DFT results

Task: estimate the HSE06 hybrid DFT result for BiAgOTe (Cmme) (at 1.5 GPa).
Answer: calculated lowest direct bandgap 1.261 eV

Q: What does r2SCAN+rVV10+SOC give for Ag4HfTe3S (Cm)?
A: The calculated lowest direct bandgap is 1.798 eV.

Task: estimate the HSE06 hybrid DFT result for CsGeSbI6 (P312) (on the lattice of TlGeSbI6).
Answer: calculated lowest direct bandgap 2.819 eV

Q: What does AM05 give for barium molybdate(VI) (I4_1/amd)?
A: The calculated lowest direct bandgap is 4.020 eV.
As measured, BaMoO4 (scheelite, I41/a) has an optical gap of 4.3 eV (powder, solid-state synthesis at 900 C, crystallite size 154 nm, UV-Vis absorption).

Q: What does HSE06 hybrid DFT give for Al4GaP2N3 (C2)?
A: The calculated lowest direct bandgap is 2.548 eV.

Task: estimate the HSE03 result for Cd2PbSrO2S2 (P3m1).
Answer: calculated lowest direct bandgap 2.689 eV

Q: What does DD-r2SCANH give for B2AsSb (P-4m2) (-2.25% uniaxial strain along [001])?
A: The calculated lowest direct bandgap is 1.195 eV.

Q: What does r2SCAN+D3(BJ) give for strontium disulfide (Immm)?
A: The calculated lowest direct bandgap is 1.837 eV.

Q: What does DD-r2SCANH give for NaCl-type magnesium selenide?
A: The calculated lowest direct bandgap is 4.241 eV.
Measurements on MgSe (zinc blende, F-43m) find a band gap of 4.05 eV (300 K).

Q: What does GGA-PBEsol give for Ge9Si5 (R3m)?
A: The calculated lowest direct bandgap is 0.543 eV.

Q: What does HSE06 hybrid DFT give for Mg2NaCsAs2 (P4mm) (on the lattice of CsNaMg2P2)?
A: The calculated lowest direct bandgap is 1.615 eV.

Task: estimate the HSE06 hybrid DFT result for Ag2PdBr6 (P-31m).
Answer: calculated lowest direct bandgap 0.951 eV

Task: estimate the GGA-PBEsol result for orthorhombic indium(II) sulfide.
Answer: calculated lowest direct bandgap 1.475 eV
Experiment gives it a smallest direct gap of 2.58 eV (orthorhombic, single crystal, 10 K, optical absorption).

Task: estimate the HSE06 hybrid DFT result for ScLuB2O6 (R-3) (+1% uniaxial strain along [0001], other dimensions held).
Answer: calculated lowest direct bandgap 6.545 eV, elastic strain energy 0.642 meV per atom and σ (uniaxial, tension positive) 1.917 GPa

Task: estimate the HSE06 hybrid DFT result for SnLi2I4 (C2/m).
Answer: calculated lowest direct bandgap 3.240 eV

Q: What does HSE06 hybrid DFT give for AgCs2As (Cmcm)?
A: The calculated lowest direct bandgap is 1.670 eV.